Q: What does PBEsol give for VMnFe₄ (P6̄m2) (under biaxial strain of +1.5% in the (0001) plane) (remark: doubtful)?
A: The strain normal to the (0001) plane is -0.820 %.

Q: What does PBE give for AuGaTe2 (I41/amd) (remark: doubtful: the k-mesh, or the interpolation on it, may be too coarse)?
A: The density of states within about 0.4 eV of the Fermi level is 0.459 states/eV per atom.

Task: estimate the PBE result for Na₂BiSbO₄ (P1).
Answer: calculated band gap 1.29 eV

Task: estimate the PBEsol result for AgCuIn4 (I422) (-2% biaxial strain in the (110) plane).
Answer: volume 20.1 Å³ per atom

Task: estimate the MACE-MPA-0 (machine-learned potential) result for K₆ZnS₄ (P6₃mc) (-0.75% uniaxial deformation along [112̄0]).
Answer: energy relative to the unstrained cell 0.154 meV/atom and uniaxial stress, positive in tension -0.220 GPa

Task: estimate the rigid-ion Morse (force field) result for MgSnO₃ (R3̄) (at the lattice parameters of MgTiO₃).
Answer: lowest optical phonon at the zone centre (negative if imaginary) 180.4 cm⁻¹

Task: estimate the PBE+U result for Gd₂Mn₃Fe₁₂Cu₂ (R3̄m).
Answer: lattice constant a 8.440 Å and lattice constant c 12.32 Å

Experimentally, Nb (Im-3m) has a volume of 17.98 Å³/atom (diffraction).
Q: What does PBE give for Nb (Im3̄m)?
A: The volume is 18.1 Å³ per atom.

Task: estimate the PBE result for RuCo₂Si₆ (P3̄m1) (at 10 GPa).
Answer: change in volume -4.947 %

Q: What does HSE06 give for In₄Se₃S (P3m1)?
A: The calculated smallest direct gap is 1.218 eV.

Task: estimate the PBEsol result for ScInSi₂O₇ (C2) (under biaxial strain of -2% in the (001) plane).
Answer: lattice constant a 6.439 Å, lattice constant b 8.410 Å, lattice constant c 4.806 Å, density 4.277 g/cm³, mean distance to the nearest neighbour 1.714 Å and shortest distance from Sc to its first shell of neighbours 2.063 Å

Task: estimate the MACE-MPA-0 (machine-learned potential) result for Al₄B₄P₅As₃ (P3m1).
Answer: shear modulus (Hill average) 39.90 GPa, Young's modulus (Hill average) 105.2 GPa, elastic constant C11 133.5 GPa, elastic constant C12 67.36 GPa, elastic constant C13 63.07 GPa and elastic constant C33 235.5 GPa